crystal; space group; system; experiment; functional; remark; top optical phonon [cm-1]
BiSeO; No. 139; -; -; SevenNet-0 (machine-learned potential); without LO-TO splitting; 367
TiPd3Si8 (titanium palladium silicide); No. 221; -; -; SevenNet-0 (machine-learned potential); without LO-TO splitting; 246
Ga6P2AsSb3; No. 156; +3.6% uniaxial strain along [0001]; -; PET-MAD-S 1.6 (machine-learned potential); without LO-TO splitting; 337
Cu2CdSiSeTe3; No. 8; -2% uniaxial strain along [100]; -; PET-MAD-S 1.6 (machine-learned potential); without LO-TO splitting; 365
InAl3P3N; No. 156; -; -; GFN1-xTB (tight binding); without LO-TO splitting; 504
KBa2BiO5; Immm; -2% biaxial strain in the (010) plane; -; PBEsol; without LO-TO splitting; 612
CaCdO2 (calcium cadmium oxide); No. 123; -; -; PBEsol; without LO-TO splitting; 398
intermetallic LaScPt2Zn; No. 119; +3% biaxial strain in the (001) plane; -; HSEsol; without LO-TO splitting; 244
Ba2SrAs2 (barium strontium arsenide); No. 164; -; -; LDA; without LO-TO splitting; 150
ordered PtS0.75Se1.25; No. 156; +3% biaxial strain in the (0001) plane, other dimensions held; -; r2SCAN+D3(BJ); without LO-TO splitting; 306
zirconium triselenide (ZrSe3); No. 11; -1.5% biaxial strain in the (001) plane; unstrained ZrSe3 (P21/m): highest zone-centre phonon = 302 cm⁻¹ (298 K, Ag mode, Raman); r2SCAN+D3(BJ); without LO-TO splitting; 301
Zr2Si2TeSe; No. 99; -1% biaxial strain in the (110) plane; -; HSE06; without LO-TO splitting; 352
calcium peroxide (CaO2); No. 71; -; -; r2SCAN; without LO-TO splitting; 903
strontium peroxide (SrO2); No. 71; at 2.5 GPa; SrO2 (I4/mmm) at ambient pressure: highest zone-centre phonon = 865 cm⁻¹ (powder, Raman); PBEsol; without LO-TO splitting; 904
CsRb2KH4 (cesium rubidium potassium hydride); No. 123; -4.5% biaxial strain in the (001) plane, other dimensions held; -; HSE06; without LO-TO splitting; 741
H2GaCl5; No. 1; -; -; PET-OMAD-S+D3(BJ) (machine-learned potential); without LO-TO splitting; 2538